DFT results

Al2 Se3 (space group Cc, #9)
functional: HSE06
E_form: -0.99 eV per atom
measured: formation enthalpy -569 kJ/mol, or -1.18 eV/atom (298 K, thermochemical tables)

Al3 As3 Ga1 Sb1 (space group R3m, #160)
functional: PBEsol
bulk modulus B0: 66 GPa

Cd3 S1 Se1 Te1 (space group P3m1, #156)
functional: PET-OMat-S (machine-learned potential)
E_form: -0.40 eV per atom

Al1 Ga1 O4 S2 Y2 (space group I4mm, #107)
functional: HSE06+BSE
n_BSE(589 nm): 2.217

Cd3GeN (space group Pm-3m)
functional: r²SCAN
near-Fermi-level density of states (DOS, window half-width ≈ 0.2 eV): 0.476 states/eV per atom

Ge1 Ir1 V6 (space group Pm-3, #200)
functional: r²SCAN
λ: 0.975
electron MFP at 300 K: 1.544 nm

Mo1 Ru2 Si4 Ti1 (space group Pm, #6)
functional: LDA
remark: doubtful: it includes the strain energy of another functional's geometry
E_form: -0.48 eV per atom

Ge1 In1 Sb1 Se4 (space group R3m, #160)
functional: vdW-DF2
E_form: -0.36 eV per atom

Al1 B2 P2 Sb1 (space group P3m1, #156)
functional: PET-MAD-S 1.6 (machine-learned potential)
elastic tensor component C44: 66.38 GPa
Poisson's ratio (Voigt–Reuss–Hill average): 0.203
calculated Vickers hardness (empirical relation): 11.30 GPa
polycrystalline longitudinal sound velocity: 7.212 km s⁻¹
aggregate shear-wave velocity VS: 4.401 km s⁻¹
Debye temperature ΘD from the average sound velocity: 566.8 K

F6 Ga1 In1 Mn1 (space group P312, #149)
functional: HSE06
maximum local spin moment: 4.478 Bohr magnetons

Au1 Cu1 In4 (space group P4/mmm, #123)
functional: PBEsol
bulk modulus B0: 71 GPa

Ca1 Cl6 Na2 Pb1 (space group R3, #146)
functional: DD-r2SCANH
computed energy band gap: 6.96 eV

La3 S6 Sc1 (space group P3m1, #156)
functional: PBEsol
softest optical mode frequency at q = 0 (negative if unstable): 60.13 cm^-1
average high-frequency dielectric constant: 8.114
direction-averaged n(0): 2.849
optical anisotropy Δn (ne − no): -0.070

Cu2 Sr2 Zn1 (space group Immm, #71)
functional: HSE06
near-Fermi-level density of states (DOS, window half-width ≈ 0.2 eV): 0.457 states/eV per atom

C1 Mn1 N2 (space group R-3m, #166)
functional: r2SCAN+rVV10
E_form: -0.37 eV per atom

Al2 As2 In1 P1 (space group Imm2, #44), 1 GPa
functional: r²SCAN
average volume per atom: 23.4 Å^3/atom